First-principles data

NiC2N2SeS [Cm] (+3% uniaxial strain along [010]) was studied in rVV10 (remark: without LO-TO splitting), where its highest optical phonon frequency at Γ equals 2107 cm⁻¹.
Within MACE-MPA-0 (machine-learned potential), tetragonal PdPtNi2GeSi [#99] is found to have a formation enthalpy of -0.53 eV atom⁻¹.
Within GGA-PBEsol, hexagonal Ca3Al4Ga2 [#189] is found to have a bulk resistivity at room temperature of 31.9 uOhm cm.
monoclinic CaGe4O9 [#5] (+1% biaxial strain in the (010) plane) was studied in PBE0-1/3, where its calculated smallest valence-to-conduction band gap at the same k-point equals 6.702 eV.
Within PET-MAD-S 1.6 (machine-learned potential), rhombohedral InGa4P2Sb3 [#160] (remark: without LO-TO splitting) is found to have a highest optical phonon frequency at Γ of 356 cm⁻¹.
Within TM, orthorhombic Cu2HgGeSe2Te2 [#42] is found to have a calculated bandgap of 0.00 eV.
Within MS2, hexagonal LaSiGe [#191] is found to have a V/N of 22.3 Å³/atom.
BaIrPdO6 [P312] (-2.4% biaxial strain in the (0001) plane) was studied in r²SCAN, where its V/N equals 14.8 Å³/atom.
Within LAK, rhombohedral SbGaPAs [#160] (remark: doubtful: the gap is so narrow that the bands may be crossed or inverted) is found to have a calculated smallest valence-to-conduction band gap at the same k-point of 0.370 eV.
Zr2PdN [R-3m] (on the lattice of Ti2PdN) was studied in GGA-PBEsol (remark: doubtful), where its ħω_p,c equals 3.191 eV and its ρ_0 × λ (∥ c) equals 22.41 10⁻¹⁶ Ω m².
In experiments on unstrained GaTe (C2/m), the volume is 29.94 Å³/atom (diffraction). Within HSE, rock-salt GaTe [Fm-3m] (-3% uniaxial strain along [111]) is found to have a V/N of 25.1 Å³/atom.
K2AuAs [Cmcm] was studied in PET-OMAD-S+D3(BJ) (machine-learned potential), where its formation enthalpy equals -0.48 eV atom⁻¹.
As measured, AlN (2H, P63mc) at ambient pressure has a density of 3.26 g/cm³. As measured, AlN (zincblende, F-43m) at ambient pressure has a = 4.38 Å (metastable polytype). Within r²SCAN, zinc blende aluminum nitride (at 3 GPa) is found to have a length of lattice vector a of 4.347 Å, a crystal density of 3.314 g/cm3, a mean NN distance of 1.882 Å, a d_min(N–first shell) of 1.882 Å, a distance from N to its farthest first-shell neighbor of 1.882 Å and a relative volume variation of -1.367 %.
Within OFR2, rhombohedral Pb2MgSnTe4 [#166] is found to have a CBM effective mass of 0.17 m_0.
cubic Sr3SbBr3 [#221] (on the lattice of Sr3AsBr3) was studied in DD-r2SCANH, where its calculated smallest valence-to-conduction band gap at the same k-point equals 2.607 eV.
tetragonal Na3LiCl3Br [#123] was studied in GGA-PBEsol, where its mean electronic dielectric constant ε_∞ equals 2.755, its static refractive index n(0) averaged over directions equals 1.660 and its birefringence Δn (n_e − n_o) equals 0.001.
tetragonal ScZrGa [#129] was studied in SevenNet-l3i5 (machine-learned potential) (remark: doubtful: it relaxed to a cell whose proportions differ from the given one's by over 8%), where its softest optical mode frequency at q = 0 (negative if unstable) equals 64.41 cm⁻¹.
tetragonal Zr2Sn [#140] was studied in r²SCAN, where its ρ_0 × λ (∥ c) equals 14.66 10⁻¹⁶ Ω m².
Within PET-MAD-S 1.6 (machine-learned potential), rhombohedral Ba2AuN [#160] is found to have a V/N of 28.0 Å³/atom.
Within r2SCAN+D3(BJ), rhombohedral NaAg2ScCl6 [#148] (+2% uniaxial strain along [1-100]) is found to have a mean electronic dielectric constant ε_∞ of 3.429 and a static refractive index n(0) averaged over directions of 1.852.
rhombohedral Ti3Nb3Ir2 [#155] was studied in MACE-MPA-0 (machine-learned potential), where its V/N equals 16.4 Å³/atom.
monoclinic Cu2InScO4 [#12] was studied in GGA-PBEsol, where its V/N equals 13.2 Å³/atom.
monoclinic Pb2MgSnSe4 [#10] was studied in r2SCAN+rVV10+SOC, where its calculated smallest valence-to-conduction band gap at the same k-point equals 0.293 eV.
Within GGA-PBEsol, orthorhombic HfZrTa2N2 [#74] is found to have a K_0 of 235 GPa.